Calculated properties

We ran GGA-PBE on Ag$_{5}$Pb$_{2}$O$_{6}$ (P$\bar{3}$1m, No. 162) (-3.6% strain along the [0001] axis, no transverse cell relaxation) and found that its calculated energy band gap is 0.00 eV. As measured, unstrained Ag5Pb2O6 (P-31m) has a band gap of 0 eV (a metal, no gap).